Calculated properties

* NbO2 (P42/mnm), on the lattice of RuO2: r2SCAN electronic density of states near the Fermi level (within about 0.2 eV) 0.651 states/eV per atom
* HfW2VO8 (P-4m2): HSE06 maximum local spin moment 2.068 μB
* Sb2Cl3Br3 (Pm): HSE03 calculated bandgap 3.5 eV
* ZnSiN2 (R3m), +1.5% biaxial strain in the (0001) plane, other dimensions held: PBE lowest zone-centre optic mode frequency (negative when imaginary) 168.1 cm^-1
* ZrNbO4 (#123), +1.6% [001] uniaxial strain: LDA electronic density of states near the Fermi level (within about 0.2 eV) 0.755 states/eV per atom, ΔE vs. the undeformed cell 3.647 meV atom⁻¹, uniaxial tensile stress (negative in compression) 7.091 GPa
* PtNiSi2 (Pmc21): PET-OMat-S (machine-learned potential) ΔEf -0.6 eV/atom
* YInF6 (#123): r2SCAN electron effective mass 0.59 m_0
* Pb2InTaO6 (#25): r2SCAN+rVV10 (remark: doubtful) hole effective mass (harmonic mean over directions) 0.735 m_0
* InGaAl4Sb6 (#156): PET-OMat-S (machine-learned potential) lowest zone-centre optic mode frequency (negative when imaginary) 26.42 cm^-1
* Ge3SiO8 (#5), (010) in-plane biaxial strain of +1.6%: LDA calculated bandgap 3.5 eV
* Gd2SnS5 (#55): PBE+U ΔEf -1.7 eV/atom
* Ba3SnTi2O9 (#123): WC atomic volume 13 Å³/atom
* matlockite-type SrFCl (#129): PBE lowest zone-centre optic mode frequency (negative when imaginary) 98.37 cm^-1, average high-frequency dielectric constant 2.864, directionally averaged long-wavelength refractive index 1.692, refractive index difference ne − no -0.018; vs expt.: electronic permittivity = 2.645 (along c), refractive index = 1.651 (at 589 nm, middle principal value)
* MnSbO3 (#99): LDA net magnetization 0.0 μB/atom
* InGaO3 (R32), +2.4% biaxial strain in the (0001) plane: GLLB-SC calculated Eg (direct) 3.038 eV; vs expt.: unstrained InGaO3 (β-Ga2O3 type, C2/m): band gap = 3.3 eV (approximate)
* Mg3Cd5Te8 (#38), Amm2-type order, 54% pairs of dissimilar atoms: LDA hole effective mass (harmonic mean over directions) 0.241 m_0
* SnZnS2 (#123): LDA atomic volume 18 Å³/atom
* MgZrO3 (#8), (001) in-plane biaxial strain of -1.2%: HSE06@PBE calculated Eg (direct) 4.932 eV
* Hf3TiO8 (#65), at the lattice parameters of Hf3ZrO8: SevenNet-l3i5 (machine-learned potential) (remark: without LO-TO splitting) highest optical phonon frequency at Γ 648 cm^-1
* CdZnTe2 (P3m1): r2SCAN+D3(BJ) G_VRH 18.24 GPa, E_VRH 48.32 GPa, C11 69.60 GPa, C12 34.72 GPa, C13 28.56 GPa
* TaPt2Si3 (Pmc21): optB88-vdW (remark: doubtful: it includes the strain energy of another functional's geometry) ΔEf -0.5 eV/atom
* Ag2AlGaS4 (I-4): PBEsol (remark: without LO-TO splitting) highest optical phonon frequency at Γ 426 cm^-1
* Ta4Co7Ag (#12): PBE electronic density of states near the Fermi level (within about 0.4 eV) 1.321 states/eV per atom
* SrPbRu2O6 (#121), (110) in-plane biaxial strain of -2%: PBEsol atomic volume 12 Å³/atom
* CsPbBr2I (#123), (100) in-plane biaxial strain of -0.8%: PBEsol lowest zone-centre optic mode frequency (negative when imaginary) -30.22 cm^-1
* Ge3Si3N8 (#6), (001) in-plane biaxial strain of +1.6%: HSE06@PBE calculated Eg (direct) 4.778 eV
* TaSbO5 (#10): SevenNet-l3i5+D3(BJ) (machine-learned potential) bulk modulus K 156 GPa
* Au2GeS3 (Imm2): PBEsol electronic density of states near the Fermi level (within about 0.2 eV) 0.249 states/eV per atom, energy relative to the Cc phase 25.90 meV atom⁻¹
* LiLaSb2O7 (#119): LDA theoretical density 5.732 g/cc, average nearest-neighbor distance 2.022 Å, lattice constant a 3.874 Å, lattice parameter c 19.35 Å, average of the 5 shortest interatomic distances from the Sb site 1.973 Å
* Pt5NiSi3 (#38): PBEsol electronic density of states near the Fermi level (within about 0.2 eV) 0.219 states/eV per atom
* ScCu2InO4 (#164): mBJ electron effective mass 0.61 m_0
* FeBN2 (#187): PET-OMat-S (machine-learned potential) (remark: doubtful: it includes the strain energy of another functional's geometry) ΔEf 0.0 eV/atom